When LaOsSbO6 in P312 is calculated with vdW-DF-cx, the net spin moment is 0.22 μB per atom.
We ran LDA on CeIrGa3 in I4mm and found that its average DOS within approximately ±0.2 eV of the Fermi level is 1.132 states/eV per atom.
When VGaF3 in Pm-3m is calculated with HSE06, the E_f is -2.52 eV/atom.
When D023 MnPd3 in I4/mmm (-2% biaxial strain in the (100) plane) is calculated with PBEsol, the mean atomic volume is 14.2 Å3/atom. Measurements on unstrained MnPd3 (I4/mmm) find a volume of 14.83 Å³/atom (diffraction).